{"formula": "GaAg2CoSc4", "sg": "R-3m", "xc": "r2SCAN", "energy of formation [eV per atom]": -0.36}
{"formula": "AgCo2Nb", "sg": "Pm-3m", "xc": "rMS-RPBEl", "density of states within about 0.4 eV of the Fermi level [states/eV per atom]": 0.757, "energy relative to the Fm-3m order [meV/atom]": -0.065}
{"formula": "B19 PtTi", "sg": "Pmma", "xc": "r2SCAN", "density of states within about 0.2 eV of the Fermi level [states/eV per atom]": 0.875, "mean Fermi velocity [10⁵ m/s]": 3.573}
{"formula": "Al4Cr", "sg": "I4/m", "case": "↑↓↑↓ spin stacking of (001) planes", "xc": "HSE06", "density of states within about 0.4 eV of the Fermi level [states/eV per atom]": 0.330, "largest spin moment on one atom [μB]": 3.132}
{"formula": "CdPd3", "sg": "P6_3/mmc", "xc": "OFR2", "density of states within about 0.2 eV of the Fermi level [states/eV per atom]": 0.997}
{"formula": "In2Ni5Co", "sg": "I4/mmm", "xc": "PBEsol", "volume [Å³ per atom]": 12.5}
{"formula": "Zr4Ni4LiAg", "sg": "P4/mbm", "xc": "SOGGA", "volume [Å³ per atom]": 16.0}
{"formula": "Ag5Li3", "sg": "P4/mmm", "xc": "r2SCAN", "density of states within about 0.2 eV of the Fermi level [states/eV per atom]": 0.325}
{"formula": "TeAsBr", "sg": "C2/m", "xc": "GW (G0W0 from PBE)", "calculated band gap [eV]": 0.84}
{"formula": "BaSrMg2Si2", "sg": "P4mm", "case": "-1.2% uniaxial strain along [100]", "xc": "MACE-MPA-0 (machine-learned potential)", "energy relative to the unstrained cell [meV/atom]": 0.834, "uniaxial stress, positive in tension [GPa]": -0.807}
{"formula": "CuCo2Hf4", "sg": "R-3m", "xc": "PBEsol", "volume [Å³ per atom]": 16.9}
{"formula": "Bi2OS2", "sg": "P21/c", "xc": "r2SCAN", "calculated smallest direct gap [eV]": 1.861, "experimental value": "Bi2OS2 (tetragonal layered, CeOBiS2 type, P4/nmm): band gap = 0.99 eV (powder, diffuse reflectance)"}